First-principles data

HSE06 run on cubic FeNaCs2F6 finished: theoretical band gap = 5.11 eV
HSE06 run on trigonal ScAuCs2Cl6 (space group P-3m1) finished: theoretical band gap = 3.62 eV
PBE0@PBE run on 2H-SiC (space group P63mc), -1% uniaxial strain along [11-20] finished: theoretical band gap = 3.74 eV [lab value: unstrained SiC (2H, P63mc): band gap = 3.2 eV]
PBEsol run on orthorhombic TaTiSi4 (space group Amm2), +0.5% uniaxial strain parallel to [010] finished: theoretical band gap = 0.00 eV
PBEsol run on tetragonal AgO (space group P4_2/mmc), (001) biaxial strain, ε = -0.75% finished: theoretical band gap = 0.00 eV [lab value: unstrained AgO (monoclinic, P21/c): band gap = 0.7 eV]
PBE+D3(BJ) run on trigonal Mo2W2S7Se (space group P3m1), (0001) biaxial strain, ε = -1.5% (remark: doubtful: the k-points may have missed a band edge, or a crossing of bands) finished: theoretical band gap = 0.77 eV
LDA run on hexagonal WO2 (space group P6_3/mmc) finished: theoretical band gap = 1.01 eV
HSE06@PBE run on CaMgS2 (space group Fd-3m) finished: theoretical band gap = 3.86 eV
GW (G0W0@PBE) run on h-BN (space group P6_3/mmc) finished: theoretical band gap = 4.87 eV [lab value: band gap = 6.4 eV (hexagonal, approximate)]
LDA run on rhombohedral GaScN2 (space group R-3m) finished: theoretical band gap = 1.32 eV
GW (G0W0@PBE) run on wurtzite InP (space group P63mc) finished: theoretical band gap = 1.37 eV [lab value: InP (P63mc): band gap = 1.42 eV (nanostructure, 300 K, photoluminescence)]
PBE run on TiOSe (space group F-43m) (remark: doubtful: so small a gap may close between the k-points) finished: theoretical band gap = 0.03 eV
r²SCAN run on TiNbS4, 2D form, keeping the NbWS4 lattice finished: theoretical band gap = 0.00 eV
HSE06@PBE run on tetragonal Zr2CaBaO6 (space group P4/mmm) finished: theoretical band gap = 5.07 eV
PBEsol run on orthorhombic Mo3ZrSi2Ge2 (space group Pmm2), external pressure of 12 GPa finished: theoretical band gap = 0.00 eV
PBE run on rhombohedral ZnMgGe2O6 (space group R3), -0.8% uniaxial strain parallel to [0001] finished: theoretical band gap = 2.98 eV